Compound & Symmetry & Method & Volume [Å³/atom] & experimental value \\
\hline
rock-salt CaTe & Fm-3m, #225 & optB86b-vdW & 31.8 & volume 31.93 Å³/atom (diffraction) \\
SbO2 & Pna21 & PET-OMat (a learned potential that was trained on PBE), at its own relaxed structure and not DFT's & 13.6 & volume 12.90 Å³/atom (diffraction) \\
spinel CdCr2S4 & - & AM05 & 18.8 & volume 19.05 Å³/atom (diffraction) \\
phenacite-type Ge3N4 & - & revPBE & 12.9 & - \\
cubanite (CuFe2S3) & - & optB88-vdW & 18.0 & volume 18.68 Å³/atom (diffraction) \\
sulvanite Cu3NbSe4 & P-43m & r2SCAN & 22.7 & - \\
L12 Au3Pd & Pm-3m, #221 & r2SCAN+rVV10 & 16.5 & - \\
spinel Co2O4Zn & - & revPBE+D3 & 9.5 & - \\